Computed values

rhombohedral Sr<sub>2</sub>Cd<sub>4</sub>TlIn [R-3m] was studied in PBEsol, where its density of states N(E) averaged over approximately E<sub>F</sub> ± 0.2 eV equals 0.392 states/eV per atom.

tetragonal ordered Cd<sub>0.2</sub>Hg<sub>0.8</sub>Se [I-4m2] was studied in PET-OMat-S (machine-learned potential), where its E<sub>form</sub> equals -0.28 eV/atom.

Ta2Fe3Ga [P63/mmc] was studied in PW91 (remark: doubtful: it includes the strain energy of another functional's geometry), where its E<sub>form</sub> equals -0.24 eV/atom.

Within rVV10, tetragonal LuSiGeNbO<sub>8</sub> [I-4m2] is found to have an average volume per atom of 11.7 Å³/atom.

Within PBE, hexagonal InS [P6<sub>3</sub>mc] (remark: doubtful: it includes the strain energy of another functional's geometry) is found to have an E<sub>form</sub> of -0.30 eV/atom. In experiments on InS (Pnnm), the formation enthalpy is -33.6 kcal/mol (298 K, combustion calorimetry).

tetragonal MgSnSTe [P4/mmm] was studied in PBE, where its average volume per atom equals 26.1 Å³/atom.

Within PBEsol, half-Heusler TiNiGe [F-43m] (remark: without LO-TO splitting) is found to have an ω<sub>max</sub>(Γ) of 289 1/cm.

Within LDA, rhombohedral B<sub>2</sub>NP [R3m] (-2.4% biaxial strain parallel to (0001), zero out-of-plane strain) is found to have an energy relative to the unstrained structure of 18.34 meV atom⁻¹ and an average in-plane stress (tensile positive) of -14.65 GPa.

rhombohedral ordered Mg<sub>0.5</sub>Zn<sub>0.5</sub>O [R3m] (+1.6% biaxial strain parallel to (0001), zero out-of-plane strain) was studied in PBEsol, where its lowest zone-center optical phonon frequency (negative if imaginary) equals 121.2 1/cm and its mean electronic dielectric constant ε<sub>∞</sub> equals 3.937.

TiSi2C2Sn [P3m1] was studied in SevenNet-l3i5 (machine-learned potential), where its E<sub>form</sub> equals 0.35 eV/atom.

tetragonal Ni<sub>9</sub>Ga<sub>3</sub>C [P4/mmm] (biaxially strained by -0.75% in the (001) plane) was studied in PBE, where its lattice parameter along the a axis equals 3.695 Å, its cell length c equals 10.71 Å, its density equals 8.512 g cm⁻³, its average nearest-neighbor distance equals 2.246 Å, its shortest Ni–X distance (X in the first shell) equals 1.847 Å and its longest Ni–neighbour distance in the first coordination sphere equals 2.613 Å.

BiGaO3 [C2/m] was studied in MACE-MPA-0 (machine-learned potential), where its E<sub>form</sub> equals -1.66 eV/atom.

CaIrO3-type Ga2O3 [Cmcm] was studied in HSE06@PBE, where its calculated smallest direct gap equals 3.082 eV. As measured, Ga2O3 (β, C2/m) has a smallest direct gap of 4.9 eV (ARPES).

Within PBE+U, tetragonal CuCoNbO<sub>4</sub> [P4<sub>1</sub>22] is found to have a lattice parameter along the a axis of 6.285 Å and a cell length c of 9.080 Å.

monoclinic Si<sub>4</sub>C<sub>3</sub>Ge [Cm] (+2% [001] uniaxial strain) was studied in PBEsol, where its lattice parameter along the a axis equals 10.95 Å, its lattice constant b equals 3.143 Å, its cell length c equals 5.913 Å, its density equals 3.655 g cm⁻³, its average nearest-neighbor distance equals 1.950 Å and its shortest Si–X distance (X in the first shell) equals 1.869 Å.

delta-H<sub>3</sub>AlO<sub>3</sub> (biaxially strained by +2% in the (001) plane) was studied in PBE, where its calculated smallest direct gap equals 5.452 eV.

MoN [P63/mmc] was studied in PBEsol, where its density of states N(E) averaged over approximately E<sub>F</sub> ± 0.2 eV equals 0.382 states/eV per atom.

orthorhombic CdHgSTe [Pmm2] (biaxially strained by -0.5% in the (001) plane) was studied in PBE, where its average volume per atom equals 31.1 Å³/atom.

Within PBE, InCrO3 [Pna21] (spins ferromagnetic) is found to have a net spin moment of 0.60 Bohr magnetons per atom.

Within PBE, trigonal AlBN<sub>2</sub> [P3m1] (biaxially strained by +3% in the (0001) plane) is found to have an average volume per atom of 8.8 Å³/atom.

Within PBE+D3(BJ), hexagonal TaMo<sub>3</sub>Se<sub>8</sub> [P-6m2] (biaxially strained by +0.8% in the (0001) plane) is found to have an average volume per atom of 20.4 Å³/atom.

Within PBE, rhombohedral In<sub>2</sub>GaAlO<sub>6</sub> [R3] (biaxially strained by -0.8% in the (0001) plane) is found to have an average volume per atom of 11.2 Å³/atom.

Within r²SCAN, rhombohedral NiRu [R-3m] (in the unit cell of NiCu) (remark: doubtful) is found to have a net spin moment of 0.00 Bohr magnetons per atom.

Within PBE, GaN [P63/mmc] is found to have an E<sub>form</sub> of 0.15 eV/atom. Measurements on GaN (P63mc) find a formation enthalpy of -100 kJ/mol, or -0.54 eV/atom.

Within PET-OMat-S+D3(BJ) (machine-learned potential), rhombohedral MoSTe [R3m] (+2% [1-100] uniaxial strain) is found to have an average volume per atom of 20.3 Å³/atom.

orthorhombic ordered PtGe<sub>0.5</sub>Si<sub>0.5</sub> [Pmn2<sub>1</sub>] was studied in PET-MAD-S 1.6 (machine-learned potential), where its average volume per atom equals 15.8 Å³/atom.

Within PBE, rhombohedral ordered HgS<sub>0.5</sub>Se<sub>0.5</sub> [R-3m] is found to have a density of 9.224 g cm⁻³, an average nearest-neighbor distance of 2.828 Å, a lattice parameter along the a axis of 4.018 Å, a cell length c of 19.78 Å and an average Hg-site bond length (6 nearest neighbors) of 2.846 Å.

orthorhombic Pt<sub>5</sub>NiGe<sub>3</sub>Si [Amm2] ([010], [100] shear strain component = +2.25%) was studied in PBEsol, where its density of states N(E) averaged over approximately E<sub>F</sub> ± 0.2 eV equals 0.407 states/eV per atom, its energy relative to the unstrained structure equals 1.512 meV atom⁻¹ and its shearing stress equals 1.404 GPa.

MnBi [P63/mmc] (at 6 GPa) was studied in PBEsol, where its net spin moment equals 1.58 Bohr magnetons per atom. Experimentally, MnBi (NiAs type, low-temperature phase, P63/mmc) at ambient pressure has a saturation moment per atom of 1.92 μB.

Within LDA (VWN), cubic Nb [Fm-3m] is found to have a density of states N(E) averaged over approximately E<sub>F</sub> ± 0.2 eV of 1.521 states/eV per atom and an average band velocity magnitude at E<sub>F</sub> of 5.099 10⁵ m/s.

Within r²SCAN+D3(BJ), PbGeCS [P3m1] (-1.5% biaxial strain in the (0001) plane) (remark: doubtful) is found to have a density of states N(E) averaged over approximately E<sub>F</sub> ± 0.2 eV of 0.072 states/eV per atom.

Within SevenNet-l3i5 (machine-learned potential), rhombohedral ordered Ca<sub>0.25</sub>Sr<sub>0.75</sub>O<sub>2</sub> [R-3] is found to have an E<sub>form</sub> of -1.86 eV/atom.